Crystal; Space group; System; expt.; Theory; Result
cubic Au7Ni; #225; -; -; DFT (r2SCAN); E_f 0.07 eV per atom
chalcostibite copper antimony disulfide; -; +3.6% uniaxial strain along [100]; CuSbS2 (Pnma): optical gap = 1.4 eV (taken as an indirect edge, at an unstated temperature, by diffuse reflectance, on a powder); hybrid DFT (HSE06); calculated band gap 1.66 eV
orthorhombic Cu2GeS2Te; #44; +2% uniaxial strain along [010], other dimensions held; -; HSE12s; calculated smallest valence-to-conduction band gap at the same k-point 1.343 eV
rhombohedral GeSi; #166; +3% biaxial strain in the (11-20) plane, other dimensions held; -; hybrid DFT (HSE06); calculated smallest valence-to-conduction band gap at the same k-point 1.147 eV
tetragonal GeIrMoSi; #99; -; -; PET-OMat-S (machine-learned potential); E_f -0.14 eV per atom
cubic F6FeLa; #225; +0.8% biaxial strain in the (110) plane; -; PET-OMat-S (machine-learned potential); V/N 19.9 Å3/atom
MgHgO2; R-3m; -; -; DFT (PBEsol); "C13 58.32 GPa; C33 414.5 GPa; C44 3.87 GPa; Hill-averaged Poisson ratio 0.377"
tetragonal As2LaRhRu; #119; on the lattice of CaRuRhAs2; -; hybrid DFT (HSE06); D(E) averaged from about 0.2 eV below to about 0.2 eV above EF 0.337 states/eV per atom